Calculated properties

## Nb3PtO8 (Cm)
DFT-PBEsol results
E_f: -2.14 eV per atom

## GaAl3As4 (P-43m)
GLLB-SC results
directionally averaged hole effective mass (harmonic mean): 0.242 m_e

## SiCl2F3I (Cmce), P = 0.5 GPa
HSE06+D3(BJ) results
calculated E_gap: 3.48 eV

## ZrRuSi (Pnma), -2.4% [001] uniaxial strain
DFT-PBEsol results
calculated E_gap: 0.00 eV
experimental value: unstrained ZrRuSi (Fe2P type, P-62m): band gap = 0 eV (a metal, no gap)

## Zr2Fe3Ni (R-3m)
DFT-PBEsol results
remark: not the ground state
V/N: 13.5 Å³ per atom

## GaSe2 (P1), +1.6% uniaxial strain along [100]
PET-OMat-S (machine-learned potential) results
V/N: 27.6 Å³ per atom

## hafnium germanate (HfGeO4) (Cmmm), (100) biaxial strain, ε = -3.6%
hybrid DFT (HSE06) results
remark: doubtful: two programs disagree under PBEsol
193 nm refractive index: 2.254

## Mo5Cu (C2/m)
hybrid DFT (HSE06) results
remark: doubtful: it includes the strain energy of another functional's geometry
E_f: 0.39 eV per atom

## TaAu3 (P-6m2)
DFT (r2SCAN) results
near-Fermi-level density of states (DOS, window half-width ≈ 0.2 eV): 0.430 states/eV per atom
mean magnitude of the group velocity on the Fermi surface: 6.323 10⁵ m/s
shear modulus (VRH average): 32.49 GPa
E_Hill: 91.28 GPa
c11: 196.6 GPa
c12: 144.9 GPa

## BNH5Cl (Cmc2_1)
HSE06+D3 results
calculated smallest valence-to-conduction band gap at the same k-point: 7.323 eV
median ħω of optical transitions: 12.43 eV

## Hf2TiTe6 (C2/m), (100) biaxial strain, ε = +1%
HSE06+D3(BJ) results
calculated E_gap: 0.00 eV

## TiTa2Mo5 (I4/mmm), uniaxially strained by +1.6% along [110], zero transverse strain
DFT (LDA) results
near-Fermi-level density of states (DOS, window half-width ≈ 0.2 eV): 0.791 states/eV per atom

## Nb2VSi2 (P4/mbm)
DFT (LDA) results
near-Fermi-level density of states (DOS, window half-width ≈ 0.2 eV): 0.767 states/eV per atom

## MgSc3O (Cmmm)
SevenNet-0 (machine-learned potential) results
lowest q = 0 optical phonon frequency ν_opt (minus sign if imaginary): 64.78 cm^-1

## Mo4WAl (C2/m), (001) biaxial strain, ε = -1%
DFT (r2SCAN) results
V/N: 15.3 Å³ per atom

## PbSn2ZnS4 (P4mm)
SOGGA results
E_f: -0.42 eV per atom

## Ba3As2Sb (P-62m)
B3PW91 results
calculated smallest valence-to-conduction band gap at the same k-point: 1.489 eV

## CaSF6 (C2/m)
DFT (r2SCAN) results
photon energy at which the absorption coefficient reaches 10 μm⁻¹: 4.414 eV
R(589 nm): 7.035 %
589 nm refractive index: 1.722
extinction coefficient κ (λ = 589 nm): 0.000
193 nm refractive index: 1.455
extinction coefficient κ (λ = 193 nm): 0.000

## SrCuO6I (P-31c), -2% biaxial strain in the (0001) plane
DFT-PBEsol results
strain energy per atom: 8.084 meV/atom
average of the two in-plane principal stresses (tension taken as positive): -4.663 GPa

## Co2NiAg3 (P3m1)
DFT-PBEsol results
remark: doubtful
E_MAE (easy axis > 0): 0.072 meV/atom
uniaxial magnetocrystalline anisotropy constant Ku (positive for easy axis): 0.847 MJ/m³

## HgZn5S5Se (P3m1)
M11 results
calculated E_gap: 6.66 eV

## C15Bi2O15W3 (P-1)
r2SCAN+rVV10 results
lowest q = 0 optical phonon frequency ν_opt (minus sign if imaginary): 16.92 cm^-1

## ZrMn6GaSn5 (P-6m2)
optB88-vdW results
net magnetic moment μ: 1.03 Bohr magnetons per atom

## Zr3Ir2RhGa3 (P-62m)
optB88-vdW results
calculated E_gap: 0.00 eV

## Ti3GeO (Pm-3m)
hybrid DFT (HSE06) results
remark: doubtful
E_f: -1.28 eV per atom

## Sc3Pt (Cmcm)
DFT (r2SCAN) results
E_f: -0.75 eV per atom

## RbTlCu2H4 (F-43m)
DFT-PBEsol results
E_f: 0.05 eV per atom

## Ag3Mn3VS8 (R-3m), (0001) biaxial strain, ε = -0.75%
SevenNet-l3i5 (machine-learned potential) results
strain energy per atom: 0.572 meV/atom
average of the two in-plane principal stresses (tension taken as positive): -0.651 GPa

## molybdenum mononitride (MoN) (Pnma), -2.4% [001] uniaxial strain
DFT-PBEsol results
V/N: 9.7 Å³ per atom
experimental value: unstrained MoN (P63mc): volume = 10.01 Å³/atom (diffraction)

## YScTl2Te4 (P2/m)
hybrid DFT (HSE06) results
E_f: -1.17 eV per atom

## PtPd2Al (Fmmm)
PET-MAD-S 1.6 (machine-learned potential) results
V/N: 14.7 Å³ per atom

## B2 uranium arsenide
DFT (r2SCAN) results
near-Fermi-level density of states (DOS, window half-width ≈ 0.2 eV): 0.655 states/eV per atom
mean magnitude of the group velocity on the Fermi surface: 1.624 10⁵ m/s
spin polarisation near the Fermi level: 90.44 %
largest local spin magnetic moment μ_spin: 2.791 μB
experimental value: UAs (phase not stated): ordered moment = 1.89 μB (for U, 78 K, neutron diffraction)